Simulation summary

ordered Ge0.2Si0.8 [R-3m, No. 166]; GFN1-xTB (tight binding); computed direct band gap: 0.959 eV
ordered Ga0.75Al0.25As [Amm2, No. 38], pressure: 6 GPa; HSE03; computed direct band gap: 1.661 eV; vs experiment: Ga0.75Al0.25As (alloy, F-43m): band gap 1.81 eV (film, 300 K, direct, reflectivity)
PbGeSiN4 [Pm]; GGA-PBE; computed direct band gap: 0.540 eV
KRbS3 [Cmc21, No. 36], uniaxially strained by +1.5% along [001]; GGA-PBEsol; computed direct band gap: 1.376 eV
WSnO5 [Amm2, No. 38]; HSE03; computed direct band gap: 1.477 eV
rutile germanium(IV) oxide [P42/mnm, No. 136], -1% biaxial strain parallel to (001); GW (G₀W₀@PBE); computed direct band gap: 3.773 eV; vs experiment: unstrained GeO2 (rutile, P42/mnm): band gap 4.6 eV (single crystal, spectroscopic ellipsometry)
indium(II) telluride (InTe) [P63/mmc, No. 194]; HSE; computed direct band gap: 0.847 eV; vs experiment: InTe (P63/mmc): band gap 1.8 eV (film, 2 layers, scanning tunnelling spectroscopy)
MgNaAs [P4/nmm, No. 129], pressure: 0.5 GPa; LDA; computed direct band gap: 0.950 eV